Computed values

- Ba2CuTeO6 [C2/m]: optB86b-vdW V/N 14.3 Å3/atom [lab value: Ba2CuTeO6 (I4/m): volume = 13.50 Å³/atom (diffraction)]
- alpha-Sn [Fd-3m]: r2SCAN+rVV10 V/N 34.9 Å3/atom [lab value: volume = 34.19 Å³/atom (diffraction)]
- orthorhombic K2O4S [Pnma]: rVV10 V/N 15.3 Å3/atom [lab value: volume = 15.17 Å³/atom (15 K, diffraction)]
- Ga2Sn2S5 [Pna21]: BLYP V/N 27.8 Å3/atom [lab value: volume = 23.33 Å³/atom (diffraction)]